Within PBEsol, antimony incorporated on the silver sublattice in RhAgF₆ [R-3] (1 in 4) is found to have a density of states within about 0.4 eV of the Fermi energy of 0.625 states/eV per atom, a spin polarization near the Fermi level of -42.96 %, a cell spin magnetic moment of 5.988 μ_B and a largest single-site spin moment (m_max) of 0.802 μ_B.
Within PBEsol, the (100) surface of CrPd₈ [I4/mmm] (4.1 Å film) (remark: not the ground state) is found to have a theoretical Eg of 0.00 eV.
Within PBEsol, Cs₄CrSeS₃ [Cm] is found to have a mean atomic volume of 36.2 Å³ per atom.
Ba₂H₂Br₃Cl [Pm] was studied in HSE06 (remark: doubtful: it includes the strain energy of another functional's geometry), where its mixing energy relative to BaHBr₂ and BaHCl₂ in the P2/m structure equals 7.179 meV per atom.
Within LDA, the (001) surface of IrIn₂O₆ [P4₂/mnm] (9.8 Å film) (remark: doubtful) is found to have a WF of 5.03 eV.
The (11-20) surface of HgGe₂S₂ [R-3m] (5.4 Å film) was studied in HSE06, where its electron affinity (EA) equals 3.97 eV.
Within PBEsol, the (100) surface of Cu₂InAlS₂Se₂ [C2] (13.8 Å film) is found to have an electron affinity (EA) of 3.95 eV.
Within GW (G₀W₀@r2SCAN), sodium incorporated on the silicon sublattice in alpha-quartz silicon(IV) oxide (11.1% Na) (remark: doubtful: the cells may differ in a second way, such as a distortion that only some of them made, so their differences needn't come from the stated change) is found to have a theoretical largest energy gap near the Fermi level of 4.331 eV and a theoretical occupied-unoccupied gap of 4.331 eV. When undoped SiO2 (quartz, P3121) is measured, the band gap is 9.0 eV (approximate).
Within rVV10, HoSI [Pmmn] is found to have an a-axis lattice constant of 4.237 angstrom, a length of lattice vector b of 5.402 angstrom, a cell parameter along the c axis of 8.829 angstrom, a mass per unit volume of 5.323 g cm⁻³ and an average spacing between adjacent layers of 8.829 angstrom. When it is measured, a = 4.151 Å (single crystal, single-crystal X-ray diffraction, on the paper's own axes).
Fe₄Co₃Ni₉ [P-4m2] was studied in mBEEF (remark: doubtful: it includes the strain energy of another functional's geometry), where its enthalpy of formation equals -0.14 eV per atom.
Within r2SCAN+D3(BJ)-ATM, the (11-20) surface of Mg₂Cd₂Se₃Te [R3m] (6.5 Å film) is found to have a VBM depth below vacuum of 5.82 eV.
lanthanum cobalt phosphide oxide (LaCoPO) [P4/nmm] was studied in LDA, where its density of states within about 0.2 eV of the Fermi energy equals 0.421 states/eV per atom, its spin polarization near the Fermi level equals -5.77 % and its largest single-site spin moment (m_max) equals 0.479 μ_B. Experimentally, it has an ordered moment of 0.295 μB (powder, for Co, dc magnetisation in the ferromagnetic phase).
Li₂BaSiSSe₃ [Cm] was studied in HSE12s, where its effective mass of electrons equals 0.39 m₀.
A 2D sheet of Hf₄ZrSe₈Te₂ [Cm] (1 layer) was studied in HSE03 (remark: doubtful: this k-mesh is coarse for a metal), where its VBM depth below vacuum equals 5.28 eV.
Within r2SCAN, a 2D sheet of TiNbMoS₆ is found to have an enthalpy of formation of -1.10 eV per atom.
The (110) surface of CaLaZn [I4mm] (7.6 Å film) was studied in HSE06, where its WF equals 2.83 eV.